{"compound": "V7Mo3Cr2", "space_group": "I4/mmm", "method": "r2SCAN meta-GGA", "calculated band gap [eV]": 0.00}
{"compound": "LiPb2InBr6", "space_group": "R3", "method": "HSE06 hybrid DFT", "calculated band gap [eV]": 2.92}
{"compound": "Cs3MgBr5", "space_group": "I4/mcm", "method": "HSE06 hybrid DFT", "calculated band gap [eV]": 5.17}
{"compound": "SrSiN2", "space_group": "P21/c", "measured": "band gap = 4.2 eV (powder, diffuse reflectance)", "method": "HSE06 hybrid DFT", "calculated band gap [eV]": 4.08}
{"compound": "AcAuAsH", "space_group": "P3m1", "method": "HSE06 hybrid DFT", "calculated band gap [eV]": 0.41}
{"compound": "CrPuS3", "space_group": "Pnma", "method": "HSE06 hybrid DFT", "calculated band gap [eV]": 0.79}
{"compound": "C11H11BrS3Si", "space_group": "P-1", "method": "HSE06 hybrid DFT", "calculated band gap [eV]": 3.91}
{"compound": "InSnF7", "space_group": "P2_1/c", "method": "HSE06 hybrid DFT", "calculated band gap [eV]": 5.70}